Formula  Symmetry  Case  Theory  Remark  Calculated band gap [eV]  experiment
ThCr2Si2-type LaPd2As2  -  -  r²SCAN  -  0.00  band gap = 0 eV (ThCr2Si2 type, collapsed tetragonal, a metal, no gap)
CsSc3Te4  P6_3/mmc  -  r²SCAN  -  0.00  -
corundum-type In2O3  R-3c  -  HSE  -  2.74  band gap = 3.0 eV (corundum type, approximate)
Zr3Ta2C5  R-3m  -  r²SCAN+rVV10  -  0.00  -
K3Ca2Cl7  I4/mmm  -  r²SCAN+rVV10  -  5.45  -
CsNdS2  P6_3/mmc  -  r²SCAN+rVV10  4f levels left out  2.48  -
ordered Mg0.125Cd0.875In2Br4  C2/m  -  HSEsol  -  2.52  -
Al2S3  Cc  -  HSE  -  3.54  Al2S3 (wurtzite): band gap = 4.1 eV (298 K)
SrGeTeO6  P312  -  r²SCAN  -  4.00  -
ZnTiNb2O8  C2/c  -  HSE  -  4.51  -
MgInI3  Cmcm  -  r²SCAN+rVV10  -  2.76  -
MgBeSe2  I-42d  -  DD-r²SCANH with spin-orbit coupling  -  4.21  -
CaZr(BO3)2  R-3  -  HSE  -  6.31  -
AlSbO4  Cmmm  start: r²SCAN  GW (G0W0 from r²SCAN)  -  4.70  -
Ti7RuS24  Cm  -  HSE  -  1.42  -
CuIn3Se5  P1  -  HSE  -  1.18  CuIn3Se5 (phase not stated): band gap = 1.23 eV
delafossite LaCuO2  R-3m  -  DD-r²SCANH with spin-orbit coupling  -  4.48  -
half-Heusler ScNiSb  -  -  HSE  -  0.39  band gap = 0.38 eV (Arrhenius fit of resistivity)
ordered ZnTe0.2Se0.8  I-4  -  G0W0 with spin-orbit coupling  -  2.40  -
AgZnGaS3  C2221  -  r²SCAN  -  1.75  -
CuGaSnSe4  I-4  -  DD-r²SCANH with spin-orbit coupling  -  1.35  CuGaSnSe4 (tetragonal): band gap = 1.42 eV
inverse spinel MgGa2O4  Imma  -  HSE  -  4.53  -
NaMg4P3  P4/mmm  -  HSE  -  1.43  -
spinel Y2CdSe4  Fd-3m  start: r²SCAN  GW (G0W0 from r²SCAN)  -  2.03  -